Computed values

Q: What does DFT-PBEsol give for a two-dimensional structure of W2Se3S (in-plane ε_xx = ε_yy = +1.2%) (remark: doubtful)?
A: The ionization energy is 5.19 eV.

Q: What does DFT-PBEsol give for TaSbO5 (I4mm) (at 7.5 GPa)?
A: The lattice constant a is 5.253 Å, the lattice constant c is 8.805 Å, the density is 5.231 g/cm³, the mean distance to the nearest neighbour is 1.862 Å, the shortest distance from O to its first shell of neighbours is 1.816 Å and the longest distance from O to its first shell of neighbours is 1.901 Å.

Task: estimate the PET-OMat-S (machine-learned potential) result for L12 Fe3Pt (Pm-3m).
Answer: volume 13.1 Å³/atom
Experiment gives Fe3Pt (Pm-3m) a volume of 12.97 Å³/atom (diffraction).

Task: estimate the DFT-PBEsol result for InAuPdCo (F-43m, #216) (at 4 GPa).
Answer: net moment 0.39 μB/atom